When SnAg₂Te₃ (No. 164) is calculated with r2SCAN+rVV10, the volume is 30.3 Å³ per atom.
When GaErCs₂Br₆ (No. 14) is calculated with r2SCAN+rVV10, the volume is 36.8 Å³ per atom.
We ran r²SCAN on Ga₃Sr₂Si₄ (No. 12) and found that its volume is 22.9 Å³ per atom.
When SbAs (No. 55) is calculated with r2SCAN+rVV10, the volume is 27.5 Å³ per atom. In the lab, SbAs (R-3m) shows a volume of 25.35 Å³/atom (diffraction).
When NiAg₄Te₄ (No. 2) is calculated with r2SCAN+rVV10, the volume is 22.9 Å³ per atom.
When LaMg2AsS5 (P-1) is calculated with r2SCAN+rVV10, the volume is 20.7 Å³ per atom.
We ran r²SCAN on Al₂RhMn (No. 139) and found that its volume is 13.7 Å³ per atom.
We ran r2SCAN+rVV10 on BiSb₂S₅ (No. 12) and found that its volume is 26.0 Å³ per atom.
When Ni3Pb2S2 (R-3m) is calculated with r²SCAN, the volume is 17.8 Å³ per atom. Measurements on Ni3Pb2S2 (R-3m) find a volume of 17.51 Å³/atom (diffraction).
We ran r2SCAN+rVV10 on LiAlHO (P-3m1) and found that its volume is 8.7 Å³ per atom.
When SnGaAg₃O₅ (No. 36) is calculated with r2SCAN+rVV10, the volume is 13.3 Å³ per atom.
We ran r²SCAN on Bi₁₂Mn₆Mg₆BaCs₅ (No. 25) and found that its volume is 33.8 Å³ per atom.